Task: estimate the GGA-PBE result for pyrochlore cadmium pyroantimonate.
Answer: mean atomic volume 13.0 Å³/atom

Q: What does GGA-PBE give for tetragonal niobium(III) nitride (NbN) in I4$_{1}$md?
A: The a is 2.910 Å, the lattice parameter c is 10.33 Å, the mass density is 8.116 g/cm³, the avg. NN distance r$_{NN}$ is 2.224 Å, the shortest N–neighbor distance in the first coordination shell is 2.224 Å and the longest N–neighbour distance in the first coordination sphere is 2.267 Å.
When NbN (NaCl type, Fm-3m) is measured, the density is 8.4 g/cm³.

Task: estimate the vdW-DF-cx result for rhombohedral ordered Mg$_{0.4}$Zn$_{0.6}$O in R3m.
Answer: calculated band-gap energy 1.26 eV
Experiment gives Mg0.4Zn0.6O (alloy, wurtzite, P63mc) an optical gap of 4.35 eV (film, 298 K, approximate, excitonic absorption edge, barrier layers, optical transmittance).

Q: What does MACE-MPA-0 (machine-learned potential) give for trigonal CrHfN$_{2}$ in P$\bar{3}$m1?
A: The mean atomic volume is 10.7 Å³/atom.

Task: estimate the GGA-PBEsol result for ceria (ceric oxide) in Fm$\bar{3}$m (-1% biaxial strain in the (111) plane) (remark: without LO-TO splitting).
Answer: ω$_{max}$(Γ) 441 cm^-1
Experiment gives unstrained CeO2 (cubic fluorite, Fm-3m) a highest zone-centre phonon of 462 cm⁻¹ (powder, Raman spectroscopy).

Task: estimate the DFT-LDA result for trigonal CdPb$_{2}$Br$_{6}$ in P3m1.
Answer: mean atomic volume 30.4 Å³/atom

Task: estimate the PET-OMat-S (machine-learned potential) result for rhombohedral ScMg in R$\bar{3}$m.
Answer: mean atomic volume 24.0 Å³/atom

Task: estimate the GW (G0W0@PBE) result for wurtzite AlAs in P63mc (+3% biaxial strain in the (0001) plane, other dimensions held).
Answer: calculated E$_{g}$ (direct) 1.994 eV
When unstrained AlAs (F-43m) is measured, the smallest direct gap is 3.1 eV.

Task: estimate the r²SCAN result for half-Heusler yttrium palladium bismuthide.
Answer: mean atomic volume 25.0 Å³/atom

Q: What does r2SCAN+rVV10 give for tetragonal manganous sulfide (MnS) in I$\bar{4}$m2 (-2% biaxial strain in the (001) plane)?
A: The net spin moment is 0.00 μB/atom.

Task: estimate the r²SCAN result for rhombohedral NbTi$_{6}$N$_{7}$ in R$\bar{3}$m (-2.25% uniaxial strain along [0001]).
Answer: calculated band-gap energy 0.00 eV

Task: estimate the GGA-PBEsol result for Hg₃SSeTe in P3m1, trigonal.
Answer: formation energy -0.16 eV/atom

Q: What does MACE-MPA-0 (machine-learned potential) give for normal spinel magnesium indate?
A: The formation energy is -2.03 eV/atom.

Task: estimate the GGA-PBEsol result for tetragonal Sr$_{2}$H$_{2}$ClBr in P4mm (+1.6% uniaxial strain along [100]).
Answer: mean atomic volume 20.1 Å³/atom

Task: estimate the SCAN result for rhombohedral TiFe$_{2}$BaO$_{6}$ in R3 (-1% uniaxial strain along [0001]).
Answer: net spin moment 0.00 μB/atom

Q: What does SevenNet-l3i5 (machine-learned potential) give for hexagonal zinc monoxide (ZnO) in P6$_{3}$mc?
A: The C$_{44}$ is 34.54 GPa, the ν$_{H}$ is 0.367, the polycrystalline longitudinal sound velocity is 5.858 km/s, the transverse acoustic velocity v$_{T}$ in polycrystalline form is 2.688 km/s and the elastic-constant Debye temperature T$_{D}$ is 389.7 K.
In experiments on ZnO (hexagonal, P63mc), the Poisson's ratio is 0.358 (polycrystal, 293 K). In experiments on ZnO (hexagonal, point group 6mm, P63mc), the longitudinal speed of sound is 6400 m/s (single crystal, extensional mode). In experiments on ZnO (wurtzite, P63mc), the Debye temperature is 416 K (calorimetric, low-temperature limit). In experiments on ZnO (zincite, P63mc), the transverse speed of sound is 2.803 km/s (polycrystal, 298 K, 99% dense, ultrasonic interferometry).

Q: What does DFT-LDA give for orthorhombic Ga$_{7}$P$_{6}$As in Imm2 (-2% uniaxial strain along [100])?
A: The harmonic average of the effective mass of holes over crystal directions is 0.192 m_0.

Q: What does r²SCAN give for Pb2TiMnO6 in P4/mmm?
A: The DOS within ~0.2 eV of E$_{F}$ is 0.091 states/eV per atom, the spin polarization P close to the Fermi level is 71.06 % and the maximum local spin moment is 2.765 μ_B.

Task: estimate the B3LYP result for hexagonal AlScBi$_{2}$O$_{6}$ in P$\bar{6}$m2.
Answer: calculated band-gap energy 2.80 eV

Task: estimate the HSE result for ilmenite-type magnesium metagermanate in R$\bar{3}$.
Answer: calculated E$_{g}$ (direct) 5.919 eV
As measured, MgGeO3 (Pbca) has an optical gap of 5.68 eV (polycrystal, 295 K, diffuse reflectance).

Task: estimate the SCAN result for orthorhombic CoCrAs$_{2}$ in Pmc2$_{1}$.
Answer: net spin moment 0.52 μB/atom

Q: What does WC give for an atomically thin sheet of GeBiSbTe₄?
A: The harmonic average of the effective mass of holes over crystal directions is 0.432 m_0.

Q: What does DFT-LDA give for orthorhombic CdAu$_{2}$Pt$_{4}$Li in Pmmm?
A: The longest Pt–neighbour distance in the first coordination sphere is 2.854 Å.

Q: What does GGA-PBE give for cubic Fe$_{2}$Hf in Fd$\bar{3}$m?
A: The DOS within ~0.2 eV of E$_{F}$ is 0.793 states/eV per atom, the spin polarization P close to the Fermi level is -2.27 % and the maximum local spin moment is 1.729 μ_B.

Q: What does GGA-PBEsol give for orthorhombic InCa$_{2}$ in Pnma?
A: The DOS within ~0.4 eV of E$_{F}$ is 0.782 states/eV per atom.

Task: estimate the PET-OMAD-S (machine-learned potential) result for delta-tungsten mononitride in P$\bar{6}$m2.
Answer: G$_{VRH}$ 115.4 GPa, E$_{Hill}$ 312.7 GPa, C$_{11}$ 547.1 GPa, C$_{12}$ 214.6 GPa, C$_{13}$ 291.6 GPa and C$_{33}$ 563.8 GPa
Experiment gives WN (phase not stated) a Young's modulus of 390 GPa (single crystal).

Q: What does Stillinger-Weber (force field) give for trigonal Zn$_{3}$CdS$_{3}$Se in P3m1 (+1.5% biaxial strain in the (0001) plane)?
A: The lowest zone-center optical phonon frequency (negative if imaginary) is 60.10 cm^-1.

Q: What does GFN1-xTB (tight binding) give for tetragonal copper dibromide (CuBr$_{2}$) in P4/mmm?
A: The mean atomic volume is 29.0 Å³/atom.
When CuBr2 (C2/m) is measured, the volume is 25.58 Å³/atom (293 K, diffraction).

Q: What does PET-OMAD-S (machine-learned potential) give for monoclinic Sn$_{2}$SiGe$_{3}$ in Cm?
A: The G$_{VRH}$ is 28.90 GPa, the E$_{Hill}$ is 73.90 GPa, the ν$_{H}$ is 0.279, the estimated Vickers hardness (empirical correlation) is 4.364 GPa, the polycrystalline longitudinal sound velocity is 4.264 km/s and the transverse acoustic velocity v$_{T}$ in polycrystalline form is 2.362 km/s.

Q: What does GGA-PBE give for trigonal ditungsten nitride (W$_{2}$N) in P$\bar{3}$1m (+1% biaxial strain in the (0001) plane)?
A: The mean atomic volume is 12.6 Å³/atom.

Task: estimate the PET-OMAD-S (machine-learned potential) result for anatase titanium(IV) oxide (-2.4% biaxial strain in the (001) plane).
Answer: mean atomic volume 11.2 Å³/atom
Experiment gives unstrained TiO2 (I41/amd) a volume of 11.36 Å³/atom (diffraction).

Q: What does LDA (VWN) give for rhombohedral Mn$_{2}$OS in R$\bar{3}$m (spins alternating (10-11) planes) (remark: doubtful: it includes the strain energy of another functional's geometry)?
A: The energy difference ΔE with respect to the ferromagnetically initialised state is -36.89 meV per Mn atom.